Computed values

Crystal  Symmetry  Case  experiment  Functional  Result
VTiSiGe  Pmm2, no. 25  -  -  r²SCAN  lattice parameter a 2.899 Å; cell parameter along the b axis 8.148 Å; unit cell dimension c 4.911 Å
ordered Sn0.5Si0.5C  P3m1, no. 156  Bi_Sn defect (site 1 of 3), 1 in every 9 substituted  -  GGA-PBEsol  lattice parameter a 3.330 Å; unit cell dimension c 16.51 Å; ⟨dNN⟩ (dopant site, 4-fold coordination) 2.224 Å; ΔV/V (per-atom volumes) 1.031 %
δ′-niobium(III) nitride  P63/mmc, no. 194  -  a = 2.968, c = 5.548 Å (hexagonal)  GGA-PBE  lattice parameter a 2.985 Å; unit cell dimension c 5.564 Å
silicon(IV) oxide  C2, no. 5  Al_Si defect (site 2 of 4), x_Al = 12.5%  -  GGA-PBE  lattice parameter a 7.749 Å; cell parameter along the b axis 12.21 Å; unit cell dimension c 4.994 Å; ⟨dNN⟩ (dopant site, 4-fold coordination) 1.744 Å; ΔV/V (per-atom volumes) 2.756 %
Ga4Sb3Bi  P-4m2, no. 115  -  -  GGA-PBE  lattice parameter a 4.444 Å; unit cell dimension c 12.50 Å
InAlSb2  R3m  -  -  GGA-PBE  lattice parameter a 4.545 Å; unit cell dimension c 22.28 Å
LaAuGe  P63mc  -  a = 4.462, c = 8.161 Å (diffraction)  GGA-PBE  lattice parameter a 4.539 Å; unit cell dimension c 8.105 Å
ordered In0.75Ga0.25P0.75As0.25  Pmm2, no. 25  Cd_In defect (next to 1 As and 3 P), x_Cd = 8.33%  -  GGA-PBEsol  lattice parameter a 4.091 Å; cell parameter along the b axis 8.217 Å; unit cell dimension c 5.833 Å; ⟨dNN⟩ (dopant site, 4-fold coordination) 2.540 Å; ΔV/V (per-atom volumes) -0.350 %
PbGeCSi  P3m1, no. 156  -  -  GGA-PBEsol  lattice parameter a 3.795 Å; unit cell dimension c 6.306 Å
Ga2SrH2  P-3m1, no. 164  Zr_Sr defect, 1 in every 8 substituted  -  GGA-PBE  lattice parameter a 4.380 Å; unit cell dimension c 4.668 Å; ⟨dNN⟩ (dopant site, 6-fold coordination) 2.202 Å; ΔV/V (per-atom volumes) -3.831 %
cobalt triantimonide  Im-3, no. 204  Ru_Co defect, 1 in every 8 substituted  -  r²SCAN  lattice parameter a 9.092 Å; ⟨dNN⟩ (dopant site, 6-fold coordination) 2.591 Å; ΔV/V (per-atom volumes) 1.333 %
Zr4Pd2O  Fd-3m  -  a = 12.462 Å (cubic eta-carbide type, powder, 300 K, synchrotron XRD)  GGA-PBEsol  lattice parameter a 12.38 Å
anti-bixbyite trimagnesium diphosphide  -  -  a = 12.03 Å (cubic, anti-Mn2O3 type)  GGA-PBE  lattice parameter a 12.06 Å
ordered In0.5Al0.5N  P3m1, no. 156  Si_N defect (next to 3 Al and 1 In), +1.6% biaxial strain in the (0001) plane (indexed on the ordered cell), 12.5% Si doping  -  GGA-PBEsol  lattice parameter a 3.360 Å; unit cell dimension c 5.682 Å; ⟨dNN⟩ (dopant site, 4-fold coordination) 2.348 Å; ΔV/V (per-atom volumes) 5.268 %
MoTiS4  R3m, no. 160  -  -  r²SCAN+D3(BJ)  lattice parameter a 3.245 Å; unit cell dimension c 36.13 Å
ordered CdS0.25Se0.25Te0.5  Cm, no. 8  -  -  GGA-PBEsol  lattice parameter a 14.62 Å; cell parameter along the b axis 4.401 Å; unit cell dimension c 7.623 Å; density 5.608 g/cm3; mean NN distance 2.626 Å; angle between the a and c axes of the conventional cell 100.0 degrees
ScZnInO4  R3m, no. 160  B replacing Zn, 1 of 4 replaced  -  r²SCAN  lattice parameter a 3.461 Å; unit cell dimension c 25.55 Å; ⟨dNN⟩ (dopant site, 4-fold coordination) 1.506 Å; ΔV/V (per-atom volumes) -0.619 %
Si4GeC3  P-43m, no. 215  N_Ge defect, 1 in every 4 substituted  -  GGA-PBE  lattice parameter a 4.593 Å; ⟨dNN⟩ (dopant site, 4-fold coordination) 1.940 Å; ΔV/V (per-atom volumes) -5.806 %
TaTiGe2Si2  F222, no. 22  -  -  r²SCAN  lattice parameter a 4.900 Å; cell parameter along the b axis 8.505 Å; unit cell dimension c 8.680 Å; density 7.899 g/cm3; mean NN distance 2.573 Å; mean bond length at the Ti site for 14-fold coordination 2.894 Å
In2S3  Cc  Mg substituting for In (4-fold site), 25% Mg  -  GGA-PBEsol  lattice parameter a 11.70 Å; cell parameter along the b axis 6.841 Å; unit cell dimension c 7.798 Å; ⟨dNN⟩ (dopant site, 4-fold coordination) 2.453 Å; ΔV/V (per-atom volumes) 1.031 %
TiNiSi2  P4/mmm  Zr substituting for Ti, 1 in 8  -  GGA-PBEsol  lattice parameter a 3.789 Å; unit cell dimension c 3.531 Å; ⟨dNN⟩ (dopant site, 12-fold coordination) 2.692 Å; ΔV/V (per-atom volumes) 1.887 %
gallium mononitride  -  Pb_Ga defect, 1 in every 18 substituted  -  GGA-PBEsol  lattice parameter a 3.215 Å; unit cell dimension c 5.251 Å; ⟨dNN⟩ (dopant site, 4-fold coordination) 2.237 Å; ΔV/V (per-atom volumes) 3.255 %
In2SrP2  P63/mmc, no. 194  -  a = 4.095, c = 17.812 Å (90 K, diffraction)  GGA-PBE  lattice parameter a 4.154 Å; unit cell dimension c 18.02 Å
Zn3Hg3S5Se  P3m1, no. 156  Ga_Zn defect (site 3 of 3), 1 in every 9 substituted  -  GGA-PBEsol  lattice parameter a 3.994 Å; unit cell dimension c 19.97 Å; ⟨dNN⟩ (dopant site, 4-fold coordination) 2.424 Å; ΔV/V (per-atom volumes) 1.086 %
ordered W0.25Mo0.75S1.5Se0.5  Pm, no. 6  Bi_S defect (site 1 of 6), x_Bi = 8.33%  -  PBE+D3(BJ)  lattice parameter a 5.526 Å; cell parameter along the b axis 3.192 Å; unit cell dimension c 12.53 Å; ⟨dNN⟩ (dopant site, 3-fold coordination) 2.870 Å; ΔV/V (per-atom volumes) 2.867 %
AlGa3In2N6  P3m1, no. 156  Pb_In defect (site 2 of 2), 1 in every 8 substituted  -  GGA-PBEsol  lattice parameter a 3.281 Å; unit cell dimension c 16.31 Å; ⟨dNN⟩ (dopant site, 4-fold coordination) 2.189 Å; ΔV/V (per-atom volumes) 0.946 %
Mg2CdZnTe4  P1  Sb substituting for Zn (site 2 of 2), 1 in 4  -  GGA-PBE  lattice parameter a 8.874 Å; cell parameter along the b axis 8.884 Å; unit cell dimension c 9.156 Å; ⟨dNN⟩ (dopant site, 4-fold coordination) 3.080 Å; ΔV/V (per-atom volumes) 2.933 %
Zn2CdO3  P3m1, no. 156  -  -  GGA-PBE  lattice parameter a 3.383 Å; unit cell dimension c 16.76 Å
CoCuInSb  Pmn21  -  -  GGA-PBE  lattice parameter a 3.986 Å; cell parameter along the b axis 5.097 Å; unit cell dimension c 7.136 Å
Pt3Se4Te2  P3m1, no. 156  Cl_Se defect (site 1 of 4), 1 in every 16 substituted  -  PBE+D3(BJ)  lattice parameter a 3.874 Å; unit cell dimension c 14.65 Å; ⟨dNN⟩ (dopant site, 3-fold coordination) 2.641 Å; ΔV/V (per-atom volumes) 0.473 %
Al10CoMo  R-3, no. 148  Zn_Al defect (next to 9 Al and 3 Co), x_Zn = 2.5%  -  r²SCAN  lattice parameter a 4.858 Å; unit cell dimension c 25.85 Å; ⟨dNN⟩ (dopant site, 12-fold coordination) 2.769 Å; ΔV/V (per-atom volumes) -0.183 %
NiAl3  R-3m  -  NiAl3 (Pnma): density 4 g/cm³  GGA-PBE  lattice parameter a 2.863 Å; unit cell dimension c 24.64 Å; density 3.978 g/cm3; mean NN distance 2.553 Å; closest atom–atom distance 2.467 Å